Calculated properties

| compound | symmetry | case | method | remark | result | lab value |
|---|---|---|---|---|---|---|
| InGa2AlSe6 | Cm | - | LDA | doubtful: it includes the strain energy of another functional's geometry | E$_{form}$ -0.5 eV/atom | - |
| ordered AlP$_{0.25}$As$_{0.75}$ | No. 160 | - | PET-OMAD-S (machine-learned potential) | - | E$_{form}$ -0.5 eV/atom | - |
| Al$_{6}$MoO$_{12}$ | No. 148 | - | LDA | doubtful: it includes the strain energy of another functional's geometry | E$_{form}$ -3.0 eV/atom | - |
| 1T-TaSe$_{2}$ | - | ε$_{biax}$ = -2.25% in the (0001) plane | PBE+D3(BJ) | - | cell volume per atom 20 Å³ per atom | unstrained TaSe2 (P63/mmc): volume 21.75 Å³/atom (diffraction) |
| CdZnO2 | P4/mmm | - | GGA-PBE | - | unit-cell parameter a 3.255 Å; c lattice constant 4.586 Å; D$_{calc}$ 7.168 g/cc; average nearest-neighbor distance ⟨d$_{NN}$⟩ 2.293 Å | - |
| Ni$_{2}$VSb | No. 225 | - | GGA-PBE | - | E$_{form}$ 0.0 eV/atom | - |
| ordered Ga$_{0.75}$Al$_{0.25}$P | No. 38 | ε$_{biax}$ = +2% in the (001) plane | GGA-PBE | - | unit-cell parameter a 3.973 Å; cell length b 7.943 Å; c lattice constant 10.81 Å; D$_{calc}$ 3.503 g/cc; average nearest-neighbor distance ⟨d$_{NN}$⟩ 2.400 Å; smallest first-neighbour distance of aluminum 2.396 Å | - |
| InAlO$_{3}$ | No. 12 | - | SevenNet-0+D3(BJ) (machine-learned potential) | - | lowest zone-center optical phonon frequency (negative if imaginary) 28.79 cm-1 | - |
| CdHgSeTe | R3m | at 3 GPa | LDA | - | cell volume per atom 29 Å³ per atom | - |
| PbZrO$_{2}$Se | No. 123 | under an applied pressure of 6 GPa | PBE0 | - | calculated lowest direct bandgap 2.145 eV | - |
| ScInO3 | Cc | - | MACE-MPA-0 (machine-learned potential) | - | modulus of rigidity (Hill average) 65.86 GPa; VRH Young's modulus 172.4 GPa; polycrystalline Poisson's ratio ν (Hill average) 0.309; aggregate compressional wave velocity V$_{P}$ 6.500 km/s; polycrystalline transverse sound velocity 3.417 km/s; elastic Debye temperature θ$_{D}$ 493.7 K | - |
| perovskite LaTiO$_{3}$ | No. 62 | ε$_{biax}$ = +1.5% in the (001) plane | GGA-PBEsol | doubtful: the average over energy may be far from the value at the Fermi level itself, and can even change the other way | N(E) within ~0.4 eV of E$_{F}$ 0.435 states/eV per atom | - |
| ScMn$_{2}$AlAs | No. 107 | (110)-layered antiferromagnetic order | GGA-PBEsol | - | cell volume per atom 15 Å³ per atom | - |
| Ge4SSe2Te | Pm | +3.6% uniaxial strain along [100], other dimensions held | PBE0@PBE | doubtful: the k-points may have missed a band edge, or a crossing of bands | calculated bandgap 1.9 eV | - |
| ZrTi3Si2Ge2 | Pmmm | - | GGA-PBE | - | E$_{form}$ -0.5 eV/atom | - |
| GeBiSbSe$_{4}$ | No. 160 | - | rev-vdW-DF2 | doubtful | N(E) within ~0.2 eV of E$_{F}$ 0.261 states/eV per atom | - |
| rock-salt HfN | - | - | GGA-PBE | - | elastic stiffness c44 118.2 GPa; polycrystalline Poisson's ratio ν (Hill average) 0.257; aggregate compressional wave velocity V$_{P}$ 5.958 km/s; polycrystalline transverse sound velocity 3.408 km/s; elastic Debye temperature θ$_{D}$ 495.6 K | C44 150 GPa (295 K, neutron scattering), Poisson's ratio 0.25 (cubic), Debye temperature 421 K (B1, calorimetric, computed per mole of metal atoms, not per mole of all atoms, low-temperature specific heat) |
| AuInCl$_{4}$ | No. 12 | - | PBE+D3(BJ) | - | cell volume per atom 26 Å³ per atom | - |
| TaIrCo$_{2}$ | No. 123 | [110]–[001] shear strain: +2.25% | PET-OMat-S (machine-learned potential) | - | lowest zone-center optical phonon frequency (negative if imaginary) 118.8 cm-1 | - |
| Sr$_{3}$MgPtO$_{6}$ | No. 167 | -0.8% strain applied along the [1$\bar{1}$00] axis | LDA | - | cell volume per atom 13 Å³ per atom | unstrained Sr3MgPtO6 (R-3c): volume 13.56 Å³/atom (293 K, diffraction) |
| Pd$_{3}$Nb$_{2}$Se$_{8}$ | No. 55 | under an applied pressure of 3 GPa | GGA-PBE | doubtful | hole effective mass (harmonic mean over directions) 0.596 m₀ | - |
| ordered In$_{0.375}$Ga$_{0.625}$Te$_{0.375}$Se$_{0.625}$ | No. 156 | ε$_{biax}$ = +1.6% in the (11$\bar{2}$0) plane | r2SCAN+D3(BJ) | - | cell volume per atom 29 Å³ per atom | - |
| tetragonal PbTiO$_{3}$ | No. 99 | under an applied pressure of 4 GPa | r²SCAN | doubtful | m$_{e}$* 0.81 m₀ | - |
| BaMnPbAs | Imm2 | - | GGA-PBE | - | magnetic moment 0.0 Bohr magnetons per atom | - |
| ordered VS$_{0.5}$Se$_{0.5}$Te | No. 8 | - | rVV10 | - | D$_{calc}$ 5.674 g/cc; average nearest-neighbor distance ⟨d$_{NN}$⟩ 2.517 Å; unit-cell parameter a 26.44 Å; cell length b 3.473 Å; c lattice constant 6.003 Å; interaxial angle β in the conventional cell 96.19 degrees | - |
| Sr$_{4}$In$_{2}$PN | No. 38 | - | GGA-PBEsol | doubtful: the average over energy may be far from the value at the Fermi level itself, and can even change the other way | N(E) within ~0.2 eV of E$_{F}$ 0.488 states/eV per atom | - |
| CaTb$_{3}$Mn$_{4}$O$_{12}$ | No. 6 | - | PBE+U | - | E$_{form}$ -2.9 eV/atom | - |
| Au$_{2}$PdIn | No. 123 | - | rSCAN | doubtful: it includes the strain energy of another functional's geometry | E$_{form}$ -0.3 eV/atom | - |
| GaB5N3P3 | P3m1 | at 3 GPa | r2SCAN+D3(BJ) | - | N(E) within ~0.4 eV of E$_{F}$ 0.092 states/eV per atom | - |
| ordered In$_{0.5}$Ga$_{0.5}$Te | - | free-standing 2D crystal | r²SCAN | - | average two-dimensional elastic modulus E$_{2D}$ 52.00 N/m | - |
| GaTe | - | free-standing 2D crystal | r2SCAN+D3(BJ) | - | lowest zone-center optical phonon frequency (negative if imaginary) 46.51 cm-1 | - |
| Hf$_{3}$Zr$_{2}$C$_{2}$N$_{3}$ | No. 8 | ε$_{biax}$ = -3% in the (100) plane | PET-OMAD-S (machine-learned potential) | - | cell volume per atom 11 Å³ per atom | - |